Computed values

| Compound | Space group | Case | Method | Remark | Formation energy from the elements [eV per atom] | experiment |
|---|---|---|---|---|---|---|
| WO₂ (tungsten(IV) oxide) | R3m | - | DFT-LDA | doubtful: it includes the strain energy of another functional's geometry | -2.30 | WO2 (P21/c): formation enthalpy = -137 kcal/mol, or -1.98 eV/atom |
| Zr₅B₄ | R-3m | - | MACE-MPA-0 (machine-learned potential) | - | -0.39 | - |
| Ag₂Cu₃ | R-3m | - | OFR2 | - | 0.11 | - |
| Ca₈Rh | Fm-3m | - | DFT (PBEsol) | - | -0.12 | - |
| Be2Sn2P3As | C2 | - | HSE06 hybrid DFT | - | -0.28 | - |
| ScPd₆Sn₂ | P-62m | - | r²SCAN-L | - | -0.57 | - |
| Na₂TlPTe₄ | I-42m | - | SevenNet-l3i5 (machine-learned potential) | doubtful: it relaxed to a cell whose proportions differ from the given one's by over 8% | -0.40 | - |
| LaCo₂ | Fd-3m | FM ordering | OFR2 | doubtful: it includes the strain energy of another functional's geometry | -0.03 | - |
| Au₅In₄Bi | P3m1 | - | HSE06 hybrid DFT | - | -0.10 | - |
| SbS3 | P-1 | - | HSE06+D3(BJ) | doubtful: it includes the strain energy of another functional's geometry | -0.12 | - |
| Sn₂Si₂CGe₃ | Cmm2 | - | HSE06 hybrid DFT | doubtful: it includes the strain energy of another functional's geometry | 0.36 | - |
| alpha-germanium(II) sulfide | - | - | PET-OMAD-S (machine-learned potential) | doubtful: it includes the strain energy of another functional's geometry | -0.31 | formation enthalpy = -69 kJ/mol (orthorhombic) |
| CuSnSb | F-43m | - | r2SCAN meta-GGA | - | 0.11 | - |
| InFe5S8 | C2/m | - | r2SCAN meta-GGA | doubtful: it includes the strain energy of another functional's geometry | -0.32 | - |
| ZrTa₅C₄ | P3m1 | - | DFT (PBEsol) | - | -0.45 | - |
| HfZrPtTe₆ | P3m1 | - | TPSS | doubtful: it includes the strain energy of another functional's geometry | -0.69 | - |
| Pb₄TaNbO₉ | P3c1 | - | r2SCAN meta-GGA | - | -2.09 | - |
| Sn6Al2PN | C2/m | - | PET-OMat-S (machine-learned potential) | - | 0.25 | - |
| Ti₄C₅ | I4/m | - | r2SCAN meta-GGA | - | -0.18 | - |
| Ta₂NbC₃ | Cmcm | - | DFT (PBEsol) | - | -0.67 | - |
| Cu₃ZnAl₂ | Imma | - | DFT (PBEsol) | - | -0.18 | - |
| Mn₁₆PbGe | C2/m | - | PET-OMat-S (machine-learned potential) | - | 0.10 | - |
| MgGeN₂ (magnesium germanium nitride) | R-3m | - | r²SCAN+D3(BJ) | - | -0.57 | - |
| KAg₂PO₄ | I-42m | - | DFT (PBEsol) | - | -1.50 | - |
| BaCaCu8P4 | C2/m | - | MACE-MPA-0 (machine-learned potential) | - | -0.39 | - |
| In₂B₂NAs₃ | Amm2 | - | rSCAN | doubtful: it includes the strain energy of another functional's geometry | 0.18 | - |
| TaNb4Mo5 | P4/mmm | - | DFT (PBEsol) | - | -0.13 | - |
| Ag₂P₂Se₇ | C2/m | - | BEEF-vdW | doubtful: it includes the strain energy of another functional's geometry | 0.17 | - |
| AgInTe₂ (silver indium ditelluride) | Pca2₁ | - | r2SCAN meta-GGA | - | -0.31 | AgInTe2 (I-42d): formation enthalpy = -115.1 kJ/mol (powder, 298 K, solid-state EMF at 420-489 K) |
| cubic ZrCuF₆ | - | - | DFT-LDA | doubtful: it includes the strain energy of another functional's geometry | -3.04 | - |
| MgHf₂N | R-3m | initial structure: R-3m | MACE-MPA-0 (machine-learned potential) | - | -0.87 | - |
| BaSrP2F10 | Imm2 | - | DFT (PBEsol) | doubtful: it relaxed to a cell whose proportions differ from the given one's by over 8% | -2.91 | - |